Calculated properties

Task: estimate the SevenNet-0 (machine-learned potential) result for a neutral Te-on-V antisite in VPt2S4Te2 (P-1) (36-atom cell, from the pure elements) (remark: doubtful: it includes the strain energy of another functional's geometry).
Answer: formation enthalpy 2.73 eV

Task: estimate the r2SCAN result for NaGeSb (No. 186).
Answer: a 4.053 Å and unit-cell edge length c 11.73 Å

Task: estimate the r2SCAN result for a (110) slab of ordered Mg0.5Zn0.5La (No. 123) (5.3 Å film).
Answer: surface energy 0.83 J/m^2

Task: estimate the MGGAC result for the (100) surface of ScTa2Ru (Immm) (9.5 Å film).
Answer: workfunction 3.49 eV

Task: estimate the LDA result for PdAsS (No. 198) (remark: doubtful: it includes the strain energy of another functional's geometry).
Answer: formation energy -0.47 eV per atom

Q: What does HSE06 give for KLi7O4 (P-43m) (remark: doubtful: the cell and its end members may not have kept one structure)?
A: The mixing enthalpy with respect to Fm-3m Li2O and Fm-3m K2O is 233.1 meV/atom.

Task: estimate the PBEsol result for a (001) slab of Sc3SeS2 (No. 71) (11.1 Å film).
Answer: workfunction 3.01 eV

Task: estimate the SG4 result for a (001) slab of In6Au2Pd (No. 71) (20.6 Å film) (remark: doubtful: it includes the strain energy of another functional's geometry).
Answer: surface energy 0.83 J/m^2

Q: What does PBEsol give for a Cr-for-Cd substitution (Cr_{Cd}) in rock-salt CdS (No. 225) (1 in 27) (remark: doubtful: the moment doesn't fit the electron count, so bands are partly filled on this k-mesh)?
A: The total magnetization of the cell is 3.071 μ_B and the max. atomic spin moment ms is 2.885 μ_B.

Q: What does r2SCAN give for MgGa2Te4 (I-4)?
A: The a is 6.218 Å and the unit-cell edge length c is 11.84 Å.

Task: estimate the r2SCAN result for a neutral Cd vacancy (V_{Cd}) (site 3 of 7) in ordered Cd0.875Zn0.125S0.625Se0.375 (No. 156) (48-atom cell, from the pure elements).
Answer: formation enthalpy 4.45 eV

Q: What does r2SCAN give for the (100) surface of Si4CGe3 (I-42m) (10.5 Å film)?
A: The E_vac − E_CBM is 4.69 eV.

As measured, VLuO4 (I41/amd) has an optical gap of 3.76 eV (at an unstated temperature, by optical absorption, on a single crystal).
Task: estimate the PBEsol result for zircon-type VLuO4.
Answer: calculated Eg 2.91 eV

Task: estimate the LDA result for a (100) slab of CaHOF (No. 31) (10.6 Å film).
Answer: calculated Eg 4.15 eV

Task: estimate the HSE06 result for Ga3Ba2Ge (No. 191).
Answer: electronic density of states near the Fermi level (within about 0.4 eV) 0.355 states/eV per atom, largest normal-mode wavenumber at the simulation cell's Brillouin-zone center 234.6 cm^-1 and mixing enthalpy with respect to P6/mmm BaGa2 and P6/mmm BaGe2 -72.42 meV/atom

Q: What does HSE06 give for Cd3Mg3Se4Te2 (No. 1)?
A: The calculated width of the largest electronic gap close to EF is 1.794 eV and the calculated energy of the lowest unoccupied state relative to the highest occupied state is 1.794 eV.

Q: What does PBEsol give for ZnAg2La6 (No. 164) (remark: without LO-TO splitting)?
A: The highest optical phonon frequency at Γ is 119 cm^-1.

Q: What does MACE-MPA-0 (machine-learned potential) give for GaAu2BaSi (No. 129)?
A: The arithmetic mean of the Voigt and Reuss shear moduli is 28.84 GPa, the Young's modulus (Voigt–Reuss–Hill average) is 75.83 GPa, the elastic stiffness c11 is 106.3 GPa, the elastic stiffness c12 is 41.15 GPa, the elastic stiffness c13 is 55.39 GPa and the elastic stiffness c33 is 97.15 GPa.

Task: estimate the HSE06+D3 result for an ultrathin sheet of BSe (No. 164) (1 layer).
Answer: calculated smallest valence-to-conduction band gap at the same k-point 4.357 eV

Q: What does r2SCAN give for tetragonal scheelite VBiO4 (No. 88)?
A: The calculated width of the largest electronic gap close to EF is 2.366 eV and the calculated energy of the lowest unoccupied state relative to the highest occupied state is 2.366 eV.

Q: What does PET-OMat-S (machine-learned potential) give for a substitutional Ca atom (Ca_{Sn}) in alpha-Sn (No. 227) (1 in 32)?
A: The substitution energy is 0.58 eV.

Task: estimate the HSE06 result for a Br-for-Se substitution (Br_{Se}) (next to 4 Cd) in ordered Cd0.6Zn0.4Se0.6Te0.4 (No. 1) (1 in 9).
Answer: calculated width of the largest electronic gap close to EF 1.134 eV and calculated energy of the lowest unoccupied state relative to the highest occupied state 0.000 eV

Task: estimate the MS2 result for Ge3Te4 (C2/m).
Answer: electronic density of states near the Fermi level (within about 0.4 eV) 0.436 states/eV per atom

Q: What does PBEsol give for a Mg-for-Pd substitution (Mg_{Pd}) in NiPdGe (No. 129) (1 in 8)?
A: The electronic density of states near the Fermi level (within about 0.4 eV) is 0.388 states/eV per atom.

Experiment gives undoped InS (orthorhombic, Pnnm) a band gap of 1.9 eV.
Q: What does HSE06 give for a Ge-for-S substitution (Ge_{S}) in InS (No. 58) (1 in 16)?
A: The calculated width of the largest electronic gap close to EF is 1.852 eV and the calculated energy of the lowest unoccupied state relative to the highest occupied state is 1.852 eV.

Task: estimate the HSE06 result for a Se-for-O substitution (Se_{O}) in rhombohedral BiBaO3 (1 in 18).
Answer: calculated width of the largest electronic gap close to EF 1.067 eV and calculated energy of the lowest unoccupied state relative to the highest occupied state 1.067 eV

Q: What does r2SCAN give for a vanadium-for-Al substitution in NiAs-type AlAs (No. 194) (1 in 36) (remark: doubtful)?
A: The electronic density of states near the Fermi level (within about 0.4 eV) is 0.230 states/eV per atom.

Task: estimate the HSE06 result for a film, in (110) orientation, of Al4CoIr5 (about 8 Å thick, with Ni for the outermost Co).
Answer: calculated Eg 0.00 eV

Task: estimate the r2SCAN+D4 result for ordered In0.2Al0.4Ga0.4Sb (No. 44).
Answer: lowest photon energy hν with α ≥ 10 μm⁻¹ 1.812 eV, optical reflectivity at a wavelength of 589 nm 43.10 %, 589 nm refractive index 4.412, extinction coefficient k at 589 nm 1.313, 193 nm refractive index 0.806 and extinction coefficient k at 193 nm 2.269

Task: estimate the LMBJ result for a neutral C interstitial in RbC3O3 (C2/m) (28-atom cell) (remark: doubtful).
Answer: calculated width of the largest electronic gap close to EF 0.982 eV

Task: estimate the LDA result for an Al-for-Ge substitution (Al_{Ge}) (next to 4 Cu and 4 V) in Cu2VZrGe4 (No. 99) (1 in 16) (remark: doubtful: it includes the strain energy of another functional's geometry).
Answer: substitution energy -0.16 eV

Q: What does r2SCAN give for a neutral N vacancy (V_{N}) (site 3 of 5) in ordered In0.8Ga0.2N (No. 160) (30-atom cell, from the pure elements)?
A: The formation enthalpy is 1.69 eV.